| Compound | Space group | expt. | Functional | Result |
|---|---|---|---|---|
| monoclinic Cs$_{2}$Li$_{2}$MgCrTe$_{4}$ | No. 12 | - | r2SCAN | volume 33.8 Å³/atom |
| orthorhombic LiPO$_{3}$ | No. 60 | - | G₀W₀@r2SCAN | offset of the lowest direct bandgap above the fundamental bandgap in one-shot GW before excitonic corrections 0.00 eV |
| cubic Ni$_{3}$AlO$_{3}$N | No. 221 | - | r2SCAN | heat of formation -1.10 eV per atom |
| trigonal CuNi$_{2}$O$_{3}$ | No. 152 | - | r2SCAN | mass density 6.87 g/cm3; formation energy with respect to competing phases 32 meV/atom; cohesive energy 4.62 eV per atom |
| tetragonal RbPdCN | No. 99 | - | r2SCAN+rVV10 | mass density 3.79 g/cm3; formation energy with respect to competing phases 160 meV/atom; cohesive energy 4.66 eV per atom |
| trigonal BiCu$_{3}$I$_{6}$ | No. 162 | - | HSE06 | calculated E$_{g}$ (direct) 2.25 eV |
| LiCrMnGe | F-43m | - | r2SCAN | mass density 5.63 g/cm3; cohesive energy 3.23 eV per atom; DOS at E$_{F}$ 0.348 per eV per atom |
| tetragonal SiAs$_{2}$ | No. 81 | SiAs2 (Pa-3): volume = 18.21 Å³/atom (diffraction) | r2SCAN+rVV10 | volume 21.8 Å³/atom |
| orthorhombic SmMo$_{2}$SiC | No. 63 | - | PBE | bulk elastic modulus 167 GPa |
| monoclinic MgMnBi | No. 11 | - | r2SCAN | total magnetic moment per atom 0.00 Bohr magnetons per atom |
| tetragonal Y$_{2}$ZrO$_{5}$ | No. 119 | - | r2SCAN | calculated electronic band gap 3.58 eV |
| trigonal EuPt$_{2}$Al$_{2}$ | No. 164 | - | r2SCAN | total magnetic moment per atom 0.00 Bohr magnetons per atom |
| rhombohedral Li$_{2}$Yb$_{8}$O$_{9}$ | No. 166 | - | HSE06 | calculated electronic band gap 0.69 eV |
| AlThTaO6 | Cm | - | HSE06 | calculated E$_{g}$ (direct) 5.51 eV |
| hexagonal ScHfTe$_{2}$ | No. 194 | - | r2SCAN | bulk elastic modulus 87 GPa |
| Cs3Si2O3(OH)5 | Cm | - | r2SCAN | total magnetic moment per atom 0.00 Bohr magnetons per atom |